Computed values

- trigonal AlIn5As6(10-10) surface (P31m), thickness t = 19.1 Å: DFT-LDA (remark: doubtful: it includes the strain energy of another functional's geometry) surface energy per unit area 0.59 J m⁻²
- Ba3MgTaNbO9 (P3m1), neutral Nb interstitial, 30-atom cell: DFT-LDA (remark: doubtful: the moment doesn't fit the electron count, so bands are partly filled on this k-mesh) total magnetization of the cell 2.368 μ_B, maximum spin magnetic moment on a single atom 1.464 μ_B
- tetragonal InFrO2(110) surface (I-42d), thickness t = 6.7 Å: HSE06 hybrid DFT valence band maximum below the vacuum level 5.16 eV
- RuRhAl2 (Fm-3m), (110) surface, 10.5 Å film: DFT-LDA (remark: doubtful) DOS within ~0.2 eV of EF 0.488 states/eV per atom
- hexagonal GaCoZr (P-62m): r2SCAN meta-GGA E_f -0.53 eV atom⁻¹
- monoclinic SnNbHf2S8 (P2/m), sheet, layer number N = 1: r2SCAN+D3(BJ) mean nearest-neighbour distance 2.509 Å, thickness between the outermost atoms 3.086 Å, unit-cell edge length a 3.565 Å, lattice parameter b 12.54 Å
- FeZn2Al6 (P-62m), neutral Zn vacancy, 27-atom cell: HSE06 hybrid DFT DOS within ~0.4 eV of EF 0.367 states/eV per atom
- monoclinic Pb2HgBr4 (C2/m): r2SCAN meta-GGA unit-cell edge length a 16.51 Å, lattice parameter b 4.453 Å, unit-cell parameter c 8.155 Å, density ρ 5.702 g/cc, mean nearest-neighbour distance 3.031 Å, β (conventional cell) 114.8 deg
- MgCu2SiS4 (Pmn21), Pt substituting for Cu, 12.5% Pt: RS-DDH calculated largest energy gap near the Fermi level 1.643 eV, calculated energy gap between occupied and unoccupied states 1.333 eV, total magnetization of the cell 1 μ_B, maximum spin magnetic moment on a single atom 0.398 μ_B [observed: undoped MgCu2SiS4 (Pmn21): band gap = 3.2 eV (powder, UV/Vis/NIR diffuse reflectance)]
- monoclinic ZrHf2ScN4 (P2/m), N-site O (next to 3 Hf, 1 Sc and 2 Zr), 1/16 substitution: HSE06 hybrid DFT DOS within ~0.4 eV of EF 0.234 states/eV per atom
- tetragonal InSc6N7 (I4/mmm), N-site O (site 2 of 4), x_O = 14.3%: DFT (PBEsol) calculated energy gap between occupied and unoccupied states 0.000 eV
- monoclinic Li2BrI (Cm): PET-OMat-S+D3(BJ) (machine-learned potential) wavenumber of the lowest-lying optical phonon at the Brillouin zone centre (negative if imaginary) 33.26 1/cm
- monoclinic Sn3Ge2Si(010) surface (Cm), hydrogen-terminated film, 6.4 Å thick: HSE06 hybrid DFT (remark: doubtful: this k-mesh is coarse for a metal) valence band maximum below the vacuum level 5.06 eV
- cubic MnRb2I6 (Fm-3m), neutral Rb interstitial, 36-atom supercell: MS1 total magnetization of the cell 13 μ_B, maximum spin magnetic moment on a single atom 3.682 μ_B
- orthorhombic HfNbTa2O8 (Pmmm): DFT (PBEsol) E_f -2.88 eV atom⁻¹
- tetragonal GaInAsSb (P-4m2), As-site P (next to 4 Ga), 1/8 substitution: DFT-LDA (remark: doubtful: it includes the strain energy of another functional's geometry) ΔE_sub 0.06 eV
- RuRh2NiAl4 (P4mm), (110) surface, 4.2 Å film: HSE06 hybrid DFT workfunction 4.75 eV
- monoclinic In5Pt11 (P2/m), neutral Pt monovacancy (site 6 of 7), 32-atom supercell: HSE06 hybrid DFT DOS within ~0.4 eV of EF 0.341 states/eV per atom
- InAl4Sb5 (Imm2): MACE-MPA-0+D3(BJ) (machine-learned potential) polycrystalline shear modulus in the Voigt-Reuss-Hill approximation 23.38 GPa, VRH Young's modulus 61.68 GPa, VRH Poisson's ratio 0.319, empirical-model Hv 3.530 GPa, longitudinal sound velocity vl (polycrystalline) 4.367 km s⁻¹, polycrystalline shear wave velocity 2.251 km s⁻¹
- Sr3PtSn3 (P-1), Al substituting for Sn (next to 1 Pt and 1 Sn), 1 in 12: HSE06 hybrid DFT ΔE_sub 0.87 eV
- Hf4CuZn (P4/mmm), (110) surface, 8.9 Å film: MACE-MPA-0 (machine-learned potential) surface energy per unit area 1.71 J m⁻²
- tetragonal Ga2ZnMgSr (I-4m2): MACE-MPA-0 (machine-learned potential) volume 22.8 Å³/atom
- monoclinic SnPb2Li4GeS4Se4 (P2): PET-OMat-S (machine-learned potential) highest Γ-point phonon frequency of the simulation cell 370.9 1/cm
- orthorhombic PdNi4Fe3 (Cmmm): LAK (remark: doubtful: it includes the strain energy of another functional's geometry) enthalpy of mixing ΔH_mix from the Cmmm end members Fe3Pd5 and Fe3Ni5 22.27 meV atom⁻¹